Bi<sub>2</sub>Nb<sub>3</sub>Ti<sub>3</sub> (R32) by SevenNet-0 (machine-learned potential) (remark: without LO-TO splitting) -> top optical phonon 186 cm-1
dicopper tin trisulfide(010) surface (Cc), thickness t = 11.4 Å by PBE (remark: doubtful: it includes the strain energy of another functional's geometry) -> surface energy 0.4 J/m2
cadmium monoxide(110) surface (Fm-3m), thickness t = 11.7 Å by HSE06 -> theoretical band gap 0.4 eV; vs experimental value: bulk CdO (Fm-3m): band gap 0.84 eV (100 K, thermoreflectance)
ordered In<sub>0.125</sub>Ga<sub>0.875</sub>As (P1) by PBEsol -> theoretical widest gap near the Fermi level 0.205 eV, theoretical gap between filled and empty levels 0.205 eV
Zn<sub>2</sub>SrN<sub>2</sub>(11-20) surface (P-3m1), thickness t = 3.6 Å by HSE06@PBE -> electron affinity 2.5 eV
ordered Hg<sub>0.4</sub>Zn<sub>0.6</sub>S<sub>0.8</sub>Se<sub>0.2</sub> (R3m) by PBEsol -> elastic constant C33 124.8 GPa, elastic constant C44 20.46 GPa, Poisson's ratio (Hill average) 0.342, longitudinal speed of sound in a polycrystal 4.025 km/s, transverse speed of sound in a polycrystal 1.972 km/s, elastic Debye temperature 234.6 K
YSc7N8 (C2/m) by PBEsol -> energy of formation -2.1 eV/atom
ruthenium monoaluminide (R-3m) by rVV10 -> density of states within about 0.4 eV of the Fermi level 0.774 states/eV per atom